crystal	symmetry	measured	theory	calculated min. direct gap [eV]
ReSeS	F-43m	ReSeS (alloy, P-1): optical gap 1.39 eV (exciton peak in optical absorption)	DFT-HSE06	1.67